DFT-r2SCAN gives SrCoPd [P2₁/m] an energy of formation of -0.4 eV/atom. DFT-r2SCAN gives VMn₂ [P3̄m1] a volume of 14 Å³/atom. DFT-r2SCAN predicts that Cm₆NiAs₂ [P6̄2m] has a density of 12.16 g/cm³, an energy above competing phases of 62 meV/atom, a cohesive energy of 4.41 eV/atom and a states at Fermi level of 0.63 per eV per atom. r2SCAN+rVV10 predicts that Mg₄SnO₅ [C2] has a calculated band gap of 0.4 eV. DFT-r2SCAN gives HfFeGa [P6̄2m] a largest atomic moment of 2.84 μB, a magnetisation of 0.59 T, a size of the spin polarisation at Fermi level of 18 % and a lead of parallel spins over the best other order of 17.7 meV per magnetic atom. r2SCAN+rVV10 predicts that Te₂S₅ [P4₂/nmc] has a net moment of 0.0 μB/atom. r2SCAN+U+rVV10 gives Cu3Re2O10 [P-1] a bulk modulus of 29 GPa. r2SCAN+U predicts that Li2Mn2GeO5 [Cmc21] has a largest atomic moment of 3.99 μB, a magnetisation of 0.00 T and a lead of parallel spins over the best other order of -84 meV per magnetic atom. r2SCAN+rVV10 gives AgTaSb₂S₆ [P1̄] a volume of 24 Å³/atom. DFT-r2SCAN gives MnAlSi₂ [P2₁/m] a density of 3.72 g/cm³, an energy above competing phases of 166 meV/atom, a cohesive energy of 4.11 eV/atom and a states at Fermi level of 0.36 per eV per atom. DFT-r2SCAN predicts that Al₂MoO₆ [Pbcn] has a volume of 9 Å³/atom. r2SCAN+U+rVV10 predicts that Fe₃O₃(OH)₃·H₂O [P2₁] has an energy of formation of -1.4 eV/atom. DFT-r2SCAN predicts that YMgTiN₃ [Pnma] has an energy of formation of -1.5 eV/atom. r2SCAN+rVV10 predicts that PtAu₂ZrO₅ [Pmn2₁] has a largest atomic moment of 0.13 μB, a magnetisation of 0.01 T, a size of the spin polarisation at Fermi level of 49 % and a lead of parallel spins over the best other order of 21 meV per magnetic atom. diffusion Monte Carlo on cohesion (with LDA's fixed nodes) gives CaCl₂F₈ [C2/c] a cohesive energy by diffusion Monte Carlo of 2.45 eV per atom. r2SCAN+rVV10 predicts that ZnFeSe2 [P-1] has a net moment of 0.0 μB/atom. DFT (LDA) predicts that β-dicalcium silicate has an energy of formation of -3.4 eV/atom. Measurements on it find a formation enthalpy of -3.417 eV/atom (monoclinic). r2SCAN+rVV10 gives Ti₂V₃P₅ [Pmma] a largest atomic moment of 1.25 μB, a magnetisation of 0.00 T and a size of the spin polarisation at Fermi level of 0.00 %. r2SCAN+rVV10 predicts that Fr₂PtSb₂ [Cmcm] has a net moment of 0.0 μB/atom. DFT-r2SCAN gives Co₃PdCu₄ [P4/mmm] a density of 9.51 g/cm³, an energy above competing phases of 55 meV/atom, a cohesive energy of 4.23 eV/atom and a states at Fermi level of 0.53 per eV per atom. vdW-DF3-opt2 gives Rb₂YSbSe₂S₂ [R3̄m] a net moment of 0.0 μB/atom. r2SCAN+rVV10 gives Cr₃Mn₂ [I4/mmm] a density of 6.46 g/cm³, an energy above competing phases of 18 meV/atom, a cohesive energy of 3.62 eV/atom and a states at Fermi level of 0.36 per eV per atom. r2SCAN+U predicts that TlRuO4 [P21/c] has a density of 8.43 g/cm³ and an energy above competing phases of 49 meV/atom. DFT-r2SCAN predicts that ScZr6TiB16 [P6/mmm] has an energy of formation of -1.0 eV/atom. DFT-HSE06 predicts that MoSeS [P-3m1] has a calculated least direct gap of 1.99 eV and a calculated band gap with spin-orbit coupling of 1.29 eV. When MoSeS (P3m1) is measured, the optical gap is 1.78 eV (film, 1 layer, 0 K, photoluminescence of the neutral exciton). r2SCAN+U predicts that an alpha-PbO2-type manganese(II) fluoride(010) slab has a surface energy of 0.6 J/m2. DFT-r2SCAN gives Y₄Mn₃Co₃Al₂ [C2/m] a bulk modulus of 74 GPa. r2SCAN+rVV10 gives YH2IO6 [P21/c] an energy of formation of -1.5 eV/atom. r2SCAN+rVV10 predicts that Sb3Te5 [I4/mmm] has a volume of 31 Å³/atom. r2SCAN+rVV10 gives Bi2FeTe5 [Pm] a largest atomic moment of 3.27 μB and a magnetisation of 0.00 T. DFT-r2SCAN gives YRu₂O₆ [P3̄1m] a density of 5.78 g/cm³ and a cohesive energy of 5.64 eV/atom. r2SCAN+rVV10 gives Zr2PON [Pmma] a density of 5.62 g/cm³, an energy above competing phases of 6 meV/atom and a cohesive energy of 6.91 eV/atom.